First-principles data

| compound | symmetry | case | measured | method | result |
|---|---|---|---|---|---|
| Pd2SbY | P63/mmc | - | - | PBEsol | near-Fermi-level density of states (DOS, window half-width ≈ 0.4 eV) 0.557 states/eV per atom |
| NbS6Te2W3 | P3m1 | N on the S site (site 2 of 6), substitution level 1/18 | - | rVV10 | energy of substitution 1.68 eV |
| BaYPd2Ga2 | P-3m1 | (11-20) surface, 9.0 Å film | - | PET-MAD-S 1.6 (machine-learned potential) | surface energy 0.99 J/m^2 |
| Rb2VF2Cl4 | C2/m | (110) surface, 11.2 Å film | - | HSE06 | magnetization M 0.11 μB/atom |
| cubic Laves phase Co2Nb | - | Sn on the Co site, substitution level 1/16 | - | r2SCAN | near-Fermi-level density of states (DOS, window half-width ≈ 0.4 eV) 1.364 states/eV per atom |
| PtRhW | Imm2 | (100)-oriented surface, 6.8 Å thick film | - | vdW-DF3-opt1 | near-Fermi-level density of states (DOS, window half-width ≈ 0.2 eV) 1.021 states/eV per atom |
| wolframite-type indium vanadate | P2/c | - | - | LDA | calculated largest spacing between adjacent energy levels near the Fermi level 1.675 eV; calculated gap between the highest occupied and lowest unoccupied levels 1.675 eV |
| C5NbTa4 | I4/m | (001)-oriented surface, 8.9 Å thick film | - | HSE12s | E_vac − EF 3.44 eV |
| BiCu4In2Sn | Pmm2 | - | - | r2SCAN | volume per atom 19.1 Å^3/atom |
| Pd2VZn | P4/mmm | neutral Zn monovacancy, 32-atom supercell, referenced to the pure elements | - | r2SCAN | energy of formation 1.55 eV |
| AlBaIrO6 | P312 | - | - | r2SCAN | volume per atom 14.2 Å^3/atom |
| AlCl6Sc | R3 | - | - | HSE06 | calculated minimum direct energy gap 5.372 eV |
| LiSe2Tl | I-42d | (110)-oriented surface, 6.3 Å thick film | - | LDA | E_vac − E_VBM 5.65 eV |
| Ni2GaP | P21/c | - | - | PBEsol | lowest Γ-point phonon frequency excluding acoustic modes (imaginary reported as negative) 106.1 cm-1 |
| Mo2NiW3 | Amm2 | - | - | HISS | calculated band gap 0.00 eV |
| Ca2PtO4 | Cmmm | neutral Ca vacancy, 28-atom cell, from the pure elements | - | MACE-MPA-0 (machine-learned potential) | energy of formation 6.83 eV |
| zirconium disulfide (ZrS2) | R-3m | 2D sheet, number of layers: 4 | ZrS2 (P-3m1): ionisation energy 6.9 eV (single crystal, (001) face, photoemission threshold) | HISS | E_vac − E_VBM 7.51 eV |
| inverse Heusler CoFe2Ge | - | (110)-oriented surface, 8.0 Å thick film | - | PBEsol | E_vac − EF 4.83 eV |
| BGaPSb | Cm | neutral Sb monovacancy (site 2 of 3), 24 atoms/cell | - | r2SCAN | average outward displacement of the defect's nearest neighbors -0.080 Å; greatest distance moved by any host atom 0.612 Å |
| AlFeMnMoV | R3m | (11-20)-oriented surface, 8.1 Å thick film | - | PBEsol | near-Fermi-level density of states (DOS, window half-width ≈ 0.2 eV) 0.874 states/eV per atom |
| F6LiSrZn | P312 | neutral F monovacancy, 27 atoms/cell | - | rev-vdW-DF2 | near-Fermi-level density of states (DOS, window half-width ≈ 0.4 eV) 0.539 states/eV per atom |
| Ni3TiZn2 | P-3m1 | (10-10)-oriented surface, 3.5 Å thick film | - | PBEsol | E_vac − EF 3.79 eV |
| Na2US3 | C2/m | (010) surface, 11.9 Å film | - | r2SCAN | E_vac − E_VBM 4.18 eV |
| LuPbPd | P-62m | - | - | PBEsol | formation energy from the elements -0.69 eV/atom |